Calculated properties

PBE run on MoZn3 in Pm-3m, cubic finished: ρ = 8.413 g/cm³, average distance from each atom to its closest neighbor = 2.732 Å, lattice constant a = 3.863 Å, mean bond length between the Mo site and its 12 nearest neighbours = 2.732 Å
r2SCAN+rVV10 run on AuSe in P63/mmc, hexagonal finished: N(E) within ~0.2 eV of E_F = 0.626 states/eV per atom
PBE run on LaYNi8B2 in P6/mmm, hexagonal finished: maximum atom-resolved spin moment = 0.000 Bohr magnetons
PBE run on AlBNP in P3m1, trigonal, -1% biaxial strain in the (0001) plane finished: ε_⊥ (normal to the (0001) plane) = 0.287 %
CHGNet 0.3.0 (machine-learned potential) run on TaVCo4 in F-43m, cubic, -3.6% uniaxial strain along [001] finished: average volume per atom = 12.0 Å3/atom
PBEsol run on BaAlSn in P-6m2, hexagonal, on the lattice of BaAlGe (remark: without LO-TO splitting) finished: highest-frequency Γ mode without LO–TO splitting = 401 cm^-1
HSE06@PBE run on cubic ZrO2 in Fm-3m, cubic finished: calculated minimum vertical band gap = 5.612 eV [measured: ZrO2 (monoclinic, P21/c): smallest direct gap 5.3 eV (electron energy loss spectroscopy)]
PBE+D3(BJ) run on InAlPAs in Pmm2, at 1.5 GPa finished: calculated E_g = 1.12 eV
PBE run on Fe3Pd2 in P4/mmm finished: average volume per atom = 13.5 Å3/atom
GW (G0W0@PBE) run on Sr2CaO3 in P-3m1, -1.2% biaxial strain in the (0001) plane finished: calculated minimum vertical band gap = 5.419 eV
PBE run on SrAg2Hg in Cmcm, orthorhombic, +2.4% uniaxial strain along [001] finished: N(E) within ~0.2 eV of E_F = 0.413 states/eV per atom, longitudinal stress in uniaxial tension (+) or compression (−) = 0.615 GPa
PBE run on SrPbHf2O6 in Pmm2, +1.5% biaxial strain in the (001) plane (remark: doubtful) finished: strain energy = 5.549 meV atom⁻¹
PBE run on Cd6SnSe7 in I4/mmm, tetragonal finished: formation energy from the elements = -0.48 eV atom⁻¹
GW (G0W0@PBE) run on GaAlAs2 in P3m1, trigonal finished: calculated E_g = 1.08 eV
PBEsol run on cubic perovskite CsMgF3, -3% uniaxial strain along [111] finished: hole conductivity effective mass (directional harmonic mean) = 1.158 m₀, strain energy = 5.754 meV atom⁻¹, longitudinal stress in uniaxial tension (+) or compression (−) = -3.908 GPa
PET-OMat-S (machine-learned potential) run on AlInGa6As8 in I-42m, -0.5% uniaxial strain along [100] finished: average volume per atom = 24.4 Å3/atom